First-principles data

- Heusler MnFe₂Si, (110) in-plane biaxial strain of +1.6%: MVS net magnetic moment μ 1.73 Bohr magnetons per atom; vs observed: unstrained MnFe2Si (Fm-3m): saturation moment per atom = 0.65 μB (magnetization)
- CdMgZnS3 (Cc): DFT-LDA (remark: doubtful: it includes the strain energy of another functional's geometry) heat of formation -1.01 eV per atom
- Ba₃Lu₄O₉ (barium lutetium oxide) (R32), +5.4% shear, axes [112̄0] and [11̄00]: DSH calculated lowest direct bandgap 6.008 eV; vs observed: unstrained Ba3Lu4O9 (R3): band gap = 5.64 eV (powder, diffuse reflectance)
- NaAgTiF6 (P312): DFT-LDA (remark: doubtful) hole conductivity effective mass (directional harmonic mean) 6.508 m_e
- HfTa5C6 (P-3m1): PET-OMat-S (machine-learned potential) B0 298 GPa
- MgZnSi2Sb3P (P1), -0.8% uniaxial strain along [001]: PET-MAD-S 1.6+D3(BJ) (machine-learned potential) average volume per atom 25.7 Å3/atom
- Cs₃Au₃P₂ (cesium gold phosphide) (R3̄m): DD-PBE0 calculated electronic band gap 2.02 eV
- Pb₃Sn₃S₄Se₂ (P3m1), under uniaxial strain of +1% in the [0001] direction: r2SCAN meta-GGA calculated electronic band gap 0.33 eV
- L10 CdPt: MS-PBEl average volume per atom 16.9 Å3/atom
- InTlAl₃Sb₅ (indium thallium aluminum antimonide) (Imm2): DFT (PBEsol) G_VRH 24.19 GPa, E_VRH 62.04 GPa, Poisson's ratio (Voigt–Reuss–Hill average) 0.282, aggregate compressional wave velocity VP 3.876 km s⁻¹, transverse elastic wave velocity in the polycrystal 2.135 km s⁻¹
- RbKI₂O₆ (Pm): r2SCAN meta-GGA average volume per atom 18.2 Å3/atom
- intermetallic V₄FeCo₅Al₂ (I4/mmm): r2SCAN meta-GGA heat of formation -0.28 eV per atom
- ordered SnS₀.₂Se₀.₈ (I4/mmm): DFT (PBEsol) B0 57 GPa
- Cd₂BaP₂ (cadmium barium phosphide) (I4/mmm): DFT (PBEsol) (remark: without LO-TO splitting) highest-frequency Γ mode without LO–TO splitting 253 cm^-1; vs observed: Cd2BaP2 (P-3m1): highest zone-centre phonon = 262 cm⁻¹ (powder, Raman)
- Hf₂TiSSe₅ (Cm): r2SCAN+D3(BJ) shortest center-to-vertex distance in the Se coordination polyhedron 2.558 Å, maximum first-shell bond length around selenium 2.676 Å
- SrPbWO6 (P312): PET-OMat-S (machine-learned potential) average volume per atom 15.9 Å3/atom